Within PBE+U, K2V4O9 (C2/m, No. 12) is found to have an a of 18.36 Å, a b of 3.904 Å, a unit-cell edge length c of 11.88 Å and an angle between the a and c axes of the conventional cell of 107.1 deg. Within PBEsol, wurtzite GaN (-1% uniaxial strain along [1-100]) is found to have an a of 3.160 Å, a unit-cell edge length c of 5.192 Å, a D_calc of 6.151 g/cm^3, a nearest-neighbor distance averaged over all atoms of 1.938 Å, a smallest first-neighbour distance of gallium of 1.938 Å and a maximum distance from Ga to its first-shell neighbors of 1.951 Å. In the lab, unstrained GaN (hexagonal, P63mc) shows a density of 6.1 g/cm³ (293 K). In the lab, unstrained GaN (wurtzite, P63mc) shows a = 3.19, c = 5.19 Å (300 K). Within PBE, SnS2O6 (Pa-3, No. 205) is found to have an a of 8.114 Å, a D_calc of 3.467 g/cm^3 and a nearest-neighbor distance averaged over all atoms of 1.623 Å. Pb3ZrNb2O9 (P4/mmm, No. 123) (+1% biaxial strain in the (001) plane) was studied in r²SCAN, where its a equals 4.131 Å, its unit-cell edge length c equals 12.22 Å, its D_calc equals 8.300 g/cm^3, its nearest-neighbor distance averaged over all atoms equals 2.211 Å, its smallest first-neighbour distance of zirconium equals 2.065 Å and its maximum distance from Zr to its first-shell neighbors equals 2.097 Å. MnFeNi2P2 (Pmn21) was studied in PBEsol, where its a equals 3.467 Å, its b equals 5.536 Å, its unit-cell edge length c equals 6.657 Å, its D_calc equals 7.540 g/cm^3, its nearest-neighbor distance averaged over all atoms equals 2.192 Å and its smallest first-neighbour distance of manganese equals 2.259 Å. Within r²SCAN, ZrCuSiAs (P4/nmm, No. 129) is found to have an a of 3.651 Å, a unit-cell edge length c of 9.715 Å, a D_calc of 6.612 g/cm^3, a nearest-neighbor distance averaged over all atoms of 2.588 Å, a smallest first-neighbour distance of copper of 2.501 Å and a maximum distance from Cu to its first-shell neighbors of 2.581 Å. When it is measured, a = 3.674, c = 9.571 Å. MnCo2 (P-3m1, No. 164) (at 2.5 GPa) was studied in LDA, where its a equals 2.387 Å, its unit-cell edge length c equals 5.867 Å, its D_calc equals 9.909 g/cm^3, its nearest-neighbor distance averaged over all atoms equals 2.375 Å, its smallest first-neighbour distance of manganese equals 2.375 Å and its maximum distance from Mn to its first-shell neighbors equals 2.387 Å. Within PBE, WTiO4 (Cmmm, No. 65) is found to have an a of 6.685 Å, a b of 6.925 Å, a unit-cell edge length c of 2.875 Å, a D_calc of 7.378 g/cm^3, a nearest-neighbor distance averaged over all atoms of 1.992 Å and a smallest first-neighbour distance of oxygen of 1.974 Å. Li2TaSbO6 (R3, No. 146) was studied in PBE, where its a equals 5.188 Å, its unit-cell edge length c equals 13.81 Å, its D_calc equals 6.384 g/cm^3, its nearest-neighbor distance averaged over all atoms equals 1.983 Å, its smallest first-neighbour distance of antimony equals 1.983 Å and its maximum distance from Sb to its first-shell neighbors equals 2.028 Å. Pb2ZrTiO6 (Pmm2, No. 25) was studied in PBEsol, where its a equals 4.012 Å, its b equals 7.941 Å, its unit-cell edge length c equals 4.264 Å, its D_calc equals 7.940 g/cm^3, its nearest-neighbor distance averaged over all atoms equals 2.036 Å and its smallest first-neighbour distance of zirconium equals 1.969 Å. A two-dimensional structure of ZrSSe was studied in PBEsol, where its a equals 3.687 Å, its nearest-neighbor distance averaged over all atoms equals 2.590 Å, its height difference Δz between the highest and lowest atoms equals 3.026 Å, its smallest first-neighbour distance of zirconium equals 2.543 Å and its maximum distance from Zr to its first-shell neighbors equals 2.684 Å. LiEu4B3N6 (Im-3m, No. 229) was studied in PBE+U, where its a equals 7.443 Å. Experimentally, it has a = 7.425 Å (diffraction). SrHCl (P63/mmc, No. 194) was studied in PBEsol, where its a equals 4.083 Å, its unit-cell edge length c equals 8.002 Å, its D_calc equals 3.567 g/cm^3 and its nearest-neighbor distance averaged over all atoms equals 2.602 Å. As measured, SrHCl (PbFCl type, P4/nmm) has a density of 3.52 g/cm³. LaBiFe2O6 (R3, No. 146) (-0.8% biaxial strain in the (0001) plane) was studied in r²SCAN, where its a equals 5.560 Å, its unit-cell edge length c equals 13.79 Å, its D_calc equals 7.497 g/cm^3, its nearest-neighbor distance averaged over all atoms equals 2.042 Å, its smallest first-neighbour distance of bismuth equals 2.333 Å and its maximum distance from Bi to its first-shell neighbors equals 2.413 Å. Within PBE, RhCo (R-3m, No. 166) (+3% biaxial strain in the (0001) plane) is found to have an a of 2.720 Å, a unit-cell edge length c of 12.51 Å, a D_calc of 10.06 g/cm^3, a nearest-neighbor distance averaged over all atoms of 2.610 Å, a smallest first-neighbour distance of rhodium of 2.610 Å and a maximum distance from Rh to its first-shell neighbors of 2.720 Å. La2FeAlO6 (C2/m, No. 12) was studied in PBE, where its a equals 9.549 Å, its b equals 5.501 Å, its unit-cell edge length c equals 5.556 Å, its D_calc equals 6.371 g/cm^3, its nearest-neighbor distance averaged over all atoms equals 2.033 Å and its angle between the a and c axes of the conventional cell equals 125.4 deg. GeSi3 (P3m1, No. 156) (-2.4% biaxial strain in the (0001) plane) was studied in PBEsol, where its a equals 3.769 Å, its unit-cell edge length c equals 6.434 Å, its D_calc equals 3.291 g/cm^3, its nearest-neighbor distance averaged over all atoms equals 2.333 Å, its smallest first-neighbour distance of silicon equals 2.323 Å and its maximum distance from Si to its first-shell neighbors equals 2.398 Å. Nb2CAs MAX phase was studied in r²SCAN, where its a equals 3.345 Å, its unit-cell edge length c equals 11.87 Å, its D_calc equals 7.875 g/cm^3, its nearest-neighbor distance averaged over all atoms equals 2.342 Å, its smallest first-neighbour distance of arsenic equals 2.674 Å and its maximum distance from As to its first-shell neighbors equals 2.674 Å. Measurements on it find a = 3.31, c = 11.9 Å (MAX phase) and a density of 8.025 g/cm³ (theoretical density from lattice parameters). Within PBE, Sn2SiGe3 (P3m1) is found to have an a of 4.248 Å, a unit-cell edge length c of 10.45 Å, a D_calc of 4.917 g/cm^3 and a nearest-neighbor distance averaged over all atoms of 2.576 Å. WMoSi4 (P4/mmm, No. 123) was studied in PBEsol, where its a equals 3.200 Å, its unit-cell edge length c equals 7.828 Å, its D_calc equals 8.122 g/cm^3 and its nearest-neighbor distance averaged over all atoms equals 2.595 Å. TiWO5 (Amm2, No. 38) was studied in PBEsol, where its a equals 3.760 Å, its b equals 3.801 Å, its unit-cell edge length c equals 12.67 Å, its D_calc equals 5.715 g/cm^3, its nearest-neighbor distance averaged over all atoms equals 1.883 Å and its smallest first-neighbour distance of tungsten equals 1.815 Å. Within PBE, LiNbO3-type ZnTiO3 (R3c) is found to have an a of 5.140 Å, a unit-cell edge length c of 13.94 Å, a D_calc of 5.035 g/cm^3 and a nearest-neighbor distance averaged over all atoms of 1.903 Å. In the lab, it shows a = 5.095, c = 13.718 Å (LiNbO3 type). In the lab, ZnTiO3 (R-3) shows a density of 5.12 g/cm³ (298 K). Within PBEsol, wurtzite InP (P63mc, No. 186) (+2% biaxial strain in the (0001) plane) is found to have an a of 4.225 Å, a unit-cell edge length c of 6.725 Å, a D_calc of 4.657 g/cm^3, a nearest-neighbor distance averaged over all atoms of 2.554 Å, a smallest first-neighbour distance of indium of 2.554 Å and a maximum distance from In to its first-shell neighbors of 2.570 Å. In the lab, InP (P63mc) shows a = 4.142, c = 6.801 Å (nanostructure, X-ray diffraction). In the lab, unstrained InP (F-43m) shows a density of 4.79 g/cm³ (theoretical density). VMo3Te2S6 (Pm, No. 6) was studied in r2SCAN+D3(BJ), where its a equals 5.951 Å, its b equals 3.220 Å, its unit-cell edge length c equals 12.66 Å, its D_calc equals 5.478 g/cm^3, its nearest-neighbor distance averaged over all atoms equals 2.436 Å and its angle between the a and c axes of the conventional cell equals 100.8 deg.